Computed values

NiSi in Pmmn, #59 by r2SCAN => cell parameter a 2.950 Å, b 3.282 Å, unit-cell edge length c 4.671 Å; vs experiment: a = 3.021 Å (synchrotron powder XRD, on the paper's own axes)
TiMnGaC in P63mc, #186 by r2SCAN (remark: doubtful) => ΔE_f -0.50 eV per atom
NiCu4(110) surface in I4/m, #87, 4.0 Å film by r2SCAN => average nearest-neighbor distance 2.421 Å, slab thickness between the outermost nuclei 2.928 Å, shortest interatomic contact 2.419 Å
In3GaP4 in Pm-3m, #221 by HSE06 => V/N 19.7 Å³ per atom
Sc4FeZn3 in P4/mmm by PBEsol (remark: without LO-TO splitting) => maximum zone-center phonon frequency (no LO-TO splitting) 292 cm-1
LaZrCu(001) surface in Cmcm, #63, 7.4 Å film by BLYP => workfunction 2.40 eV
Mg6Ga5N in R-3c, #167, neutral Mg self-interstitial, 24-atom cell, from the pure elements by PET-MAD-S 1.6 (machine-learned potential) => E_f 1.18 eV
CoSn2 in I4/mcm, #140, Ir dopant on a Co site, 1 in 8 by rev-vdW-DF2 => density of states within about 0.4 eV of the Fermi energy 0.533 states/eV per atom
Li2BrI(010) surface in Cm, #8, 6.5 Å film by LDA => E_vac − E_CBM 1.92 eV
Hf2TaNb3W2Si4 in Pm, #6 by PBEsol => polycrystalline longitudinal sound velocity 5.619 km/s, transverse sound velocity v_t of the polycrystalline aggregate 3.116 km/s, Θ_D (elastic) 410.3 K
Sr3SeF3 in R-3, neutral F vacancy, 28-atom cell, from the pure elements by r2SCAN => E_f 6.48 eV
Gd2GeO5 in P21/c, #14, W dopant on a Ge site, 1 in 4 by DD-RSH-CAM => calculated HOMO-LUMO energy gap ΔE_HL 3.139 eV, total spin magnetic moment of the cell 58 Bohr magnetons, largest local spin magnetic moment μ_spin 6.989 Bohr magnetons